Simulation summary

## Sc2TaBC [C2]
HSEsol results
density of electronic states g(E) within roughly 0.4 eV on either side of the Fermi level: 0.364 states/eV per atom
E_mix (ref. Sc2TaC2 and Sc2TaB2, both C2/c): -10.05 meV/atom

## sudovikovite (PtSe2), Ge(Pt), 1 in every 9 substituted
OFR2 results
density of electronic states g(E) within roughly 0.4 eV on either side of the Fermi level: 0.164 states/eV per atom

## FeO [Fm-3m, cubic]
LAK results
density of electronic states g(E) within roughly 0.4 eV on either side of the Fermi level: 0.641 states/eV per atom
degree of spin polarisation around EF: -99.80 %
maximum local spin moment: 3.700 μ_B
experiment: ordered moment 4.03 μB (for Fe, for the composition Fe₀.₉₉O, at 8 K, by neutron diffraction, on a powder)

## Ni3Cu [C2/m, monoclinic], neutral Vac(Ni) (next to 4 Cu and 8 Ni), cell size N_atoms = 36
r2SCAN results
density of electronic states g(E) within roughly 0.4 eV on either side of the Fermi level: 0.970 states/eV per atom
degree of spin polarisation around EF: -67.26 %
maximum local spin moment: 0.727 μ_B

## W2FeB2 [P4/mbm]
r2SCAN results
density of electronic states g(E) within roughly 0.4 eV on either side of the Fermi level: 0.409 states/eV per atom
degree of spin polarisation around EF: -5.24 %
maximum local spin moment: 2.043 μ_B

## TiWRh3Co3 [P-4m2], neutral W-on-Co antisite (next to 2 Co, 6 Rh, 2 Ti and 2 W), 32-atom cell
r2SCAN+rVV10 results
density of electronic states g(E) within roughly 0.4 eV on either side of the Fermi level: 0.711 states/eV per atom

## IrPdCuGa [F-43m, cubic], Li(Ga), 1 in every 8 substituted
HSEsol results
density of electronic states g(E) within roughly 0.4 eV on either side of the Fermi level: 0.337 states/eV per atom

## Ta7W5 [Cmmm, orthorhombic], Mo(W) (next to 7 Ta and 7 W), 1 in every 10 substituted
LDA results
density of electronic states g(E) within roughly 0.4 eV on either side of the Fermi level: 0.821 states/eV per atom